{"formula": "AlGa3Zn2O8", "sg": "R-3m", "case": "biaxially strained by -0.75% in the (0001) plane", "xc": "DFT-PBEsol", "electron effective mass m* [mₑ]": 0.26}
{"formula": "Bi2AlGa", "sg": "P-4m2", "xc": "PET-OMAD-S (machine-learned potential)", "V/N [Å3/atom]": 32}
{"formula": "AlScLa2O6", "sg": "P4/mmm", "xc": "RPBE", "harmonic average of the effective mass of holes over crystal directions [mₑ]": 0.752}
{"formula": "CuSnO2", "sg": "P4/nmm", "xc": "PBE+D3(BJ)", "remark": "without LO-TO splitting", "highest Γ-point phonon frequency [cm-1]": 545}
{"formula": "Al3GaZn2O8", "sg": "Cm", "xc": "SevenNet-0 (machine-learned potential)", "G_Hill [GPa]": 57.33, "VRH Young's modulus [GPa]": 155.1, "ν (Hill average)": 0.353, "isotropic aggregate V_P [km s⁻¹]": 7.317, "polycrystalline shear wave velocity [km s⁻¹]": 3.488, "Debye temperature (elastic) [K]": 536.7}
{"formula": "ZnBaF4", "sg": "R-3m", "xc": "PET-MAD-S 1.6 (machine-learned potential)", "formation enthalpy [eV atom⁻¹]": -3.2}
{"formula": "CuIr", "sg": "P-6m2", "case": "at the lattice parameters of CoCu", "xc": "DFT-PBE", "mean nearest-neighbour distance [angstrom]": 2.496, "average nearest-neighbor distance at the 12-coordinate Ir site [angstrom]": 2.531}
{"formula": "PtO2", "case": "sheet, both in-plane lattice constants changed by -1.6%", "xc": "DFT-PBEsol", "E_vac − E_CBM [eV]": 5.1}
{"formula": "KO3Br", "sg": "R3m", "case": "-3% biaxial (0001) strain at constant perpendicular cell length", "xc": "PBE+D3", "harmonic average of the effective mass of holes over crystal directions [mₑ]": 1.245, "E(ε) − E(0) [meV per atom]": 7.452, "mean in-plane stress σ_∥ (positive = tensile) [GPa]": -2.231}
{"formula": "monoclinic NbYO4", "case": "under uniaxial strain of +2.25% in the [001] direction, other dimensions fixed", "xc": "DFT-PBEsol", "minimum optical phonon frequency ω_min at the Γ point (imaginary modes negative) [cm-1]": 128.9, "average electronic part of the relative permittivity": 4.882, "polarization-averaged long-wavelength refractive index": 2.210}
{"formula": "HgSiNP", "sg": "P3m1", "case": "-1.5% strain applied along the [11-20] axis", "xc": "DFT-PBE", "E(ε) − E(0) [meV per atom]": 1.537, "uniaxial stress (tension positive) [GPa]": -1.773}
{"formula": "TiHf3N4", "sg": "P21/m", "case": "biaxially strained by +2.4% in the (100) plane", "xc": "DFT-PBEsol", "calculated band-gap energy [eV]": 0.0}
{"formula": "monoclinic ZrO2", "case": "biaxially strained by -1.6% in the (010) plane", "xc": "DFT-PBEsol", "V/N [Å3/atom]": 11, "expt.": "unstrained ZrO2 (P21/c): volume = 11.72 Å³/atom (diffraction)"}
{"formula": "Al3InZn2O8", "sg": "Cm", "case": "biaxially strained by -1.5% in the (100) plane", "xc": "DFT-PBE", "electron effective mass m* [mₑ]": 0.29}
{"formula": "Si2CGe", "sg": "Pmm2", "case": "[100], [001] shear strain component = +2.25%", "xc": "DFT-r2SCAN", "density of states within about 0.2 eV of the Fermi energy [states/eV per atom]": 0.103}
{"formula": "B2 ZnAu", "case": "biaxially strained by +2% in the (001) plane", "xc": "AM05", "remark": "doubtful", "E(ε) − E(0) [meV per atom]": 0.841}